Computed values

crystal	symmetry	case	theory	remark	result	measured
Ge5SSe2Te2	R3m	-	PET-OMat-S (machine-learned potential)	-	wavenumber of the lowest-lying optical phonon at the Brillouin zone centre (negative if imaginary) 34.57 cm^-1	-
rocksalt scandium monosulfide	-	+3.6% uniaxial strain along [110], other dimensions held	HSEsol	-	density of electronic states g(E) within roughly 0.2 eV on either side of the Fermi level 0.419 states/eV per atom; mean magnitude of the group velocity on the Fermi surface 8.911 10⁵ m/s; strain energy E_s 12.96 meV/atom; applied uniaxial stress (σ > 0 for tension) 6.322 GPa	-
InAlY2O6	Cm	-2% biaxial strain in the (100) plane	vdW-DF2	-	calculated VBM–CBM gap 3.01 eV	-
Cd3PFI2	Pm	-	AM05	-	calculated E_g (direct) 0.806 eV	-
Al5GaPAs5	P3m1	+2.4% biaxial strain in the (0001) plane, other dimensions held	r2SCAN	-	strain energy E_s 14.97 meV/atom; mean in-plane stress σ_∥ (positive = tensile) 4.222 GPa	-
BiCu4Pd	F-43m	-	PET-OMAD-S (machine-learned potential)	-	bulk modulus B 128 GPa	-
ScNi5	F-43m	-	r2SCAN	-	lattice constant a 6.611 Å; mass per unit volume 7.780 g cm⁻³; nearest-neighbor distance averaged over all atoms 2.459 Å; distance from scandium to the closest atom in its first coordination shell 2.743 Å; longest Sc–neighbour distance in the first coordination sphere 2.863 Å	-
Nb3AlC	Pm-3m	-	PBEsol	-	density of electronic states g(E) within roughly 0.2 eV on either side of the Fermi level 1.295 states/eV per atom; Hill-averaged shear modulus G_H 27.44 GPa; Hill Young's modulus E_H 78.74 GPa; elastic tensor component C11 244.8 GPa; elastic tensor component C12 179.3 GPa; elastic tensor component C44 24.38 GPa	-
ReTi2	P-3m1	-	PBEsol	-	calculated VBM–CBM gap 0.00 eV	-
Sn2ZrS2Se4	P3m1	-	rVV10	-	cell volume per atom 25.7 Å3/atom	-
Tl2MgO2	R-3m	-	r²SCAN+D3(BJ)	without LO-TO splitting	highest phonon wavenumber at q = 0 (without LO–TO splitting) 496 cm^-1	-
Ga4InP2As3	R3m	-	PET-OMat-S (machine-learned potential)	-	wavenumber of the lowest-lying optical phonon at the Brillouin zone centre (negative if imaginary) 41.08 cm^-1; directionally averaged lattice thermal conductivity κ_L at room temperature 20.86 W m-1 K-1; κ_L (⊥ c, 300 K) 23.40 W m-1 K-1; average lattice thermal conductivity of the isotopically pure crystal at room temperature 21.14 W m-1 K-1	-
HgCd2Mg2SeTe4	Cm	-	SCAN+rVV10	-	cell volume per atom 32.6 Å3/atom	-
scandium monotelluride (ScTe)	P4/nmm	-	r2SCAN	-	cell volume per atom 25.7 Å3/atom	ScTe (P63/mmc): volume = 24.71 Å³/atom (293 K, diffraction)
Al4MgAgLa	P4/mmm	-	r2SCAN	without LO-TO splitting	highest phonon wavenumber at q = 0 (without LO–TO splitting) 292 cm^-1	-
GaMnGe	Fmmm	-	OFR2	doubtful: the result may owe much to the strain of another method's geometry	maximum local spin moment 2.497 μB	GaMnGe (Cu2Sb type, P4/nmm): ordered moment = 1.66 μB (for Mn, M(I) site)
IrLiTe2	P-3m1	-	LDA	-	calculated VBM–CBM gap 0.30 eV	-
tungsten digermanide (WGe2)	I4/mmm	+1% uniaxial strain along [110], other dimensions held	PET-MAD-S 1.6 (machine-learned potential)	-	wavenumber of the lowest-lying optical phonon at the Brillouin zone centre (negative if imaginary) 157.0 cm^-1	-
CuCdOS	P4/nmm	-	r2SCAN	without LO-TO splitting	highest phonon wavenumber at q = 0 (without LO–TO splitting) 594 cm^-1	-
PdCuHf2	Fm-3m	-	r2SCAN	-	wavenumber of the lowest-lying optical phonon at the Brillouin zone centre (negative if imaginary) 69.88 cm^-1	-
Ti2Se	P63/mmc	-3.6% biaxial strain in the (0001) plane	r2SCAN	-	strain perpendicular to the (0001) plane 2.153 %	-
CdHgZn2S4	R3m	-	r2SCAN	-	CBM effective mass 0.14 m₀	-
CdHfN2	R-3m	-	LDA	-	bulk modulus B 212 GPa	-
Cd5OS4	I-4m2	-	SevenNet-l3i5 (machine-learned potential)	-	Hill-averaged shear modulus G_H 15.13 GPa; Hill Young's modulus E_H 41.78 GPa; elastic tensor component C11 85.41 GPa; elastic tensor component C12 38.71 GPa; elastic tensor component C13 52.40 GPa; elastic tensor component C33 69.07 GPa	-
HfSeTe	P3m1	+3.6% uniaxial strain along [11-20]	mBEEF	-	density of electronic states g(E) within roughly 0.2 eV on either side of the Fermi level 0.166 states/eV per atom	-
cupric oxide (CuO)	Fm-3m	-	r²SCAN+D3(BJ)	-	cell volume per atom 9.1 Å3/atom	CuO (C2/c): volume = 9.85 Å³/atom (diffraction)
AuScS2	P3m1	-	PET-MAD-S 1.6 (machine-learned potential)	-	relative total energy (R-3m phase taken as zero) 152.3 meV/atom	-
AuAgLaMg	R3m	-	PBEsol	doubtful	ρλ along the c-axis 19.20 10⁻¹⁶ Ω m²	-
WLuCa2O6	C2/m	-	AM05	-	heat of formation -2.92 eV atom⁻¹	-
InLuB2O6	R-3	-	MACE-MPA-0 (machine-learned potential)	-	Hill-averaged shear modulus G_H 65.46 GPa; Hill Young's modulus E_H 170.3 GPa; elastic tensor component C11 275.5 GPa; elastic tensor component C12 113.7 GPa; elastic tensor component C13 92.49 GPa; elastic tensor component C33 175.8 GPa	-
orthorhombic platinum silicide	Pnma	+1% uniaxial strain along [001]	r2SCAN	-	wavenumber of the lowest-lying optical phonon at the Brillouin zone centre (negative if imaginary) -25.79 cm^-1	-
NiSr2P	Amm2	-	LDA	-	cell volume per atom 23.6 Å3/atom	-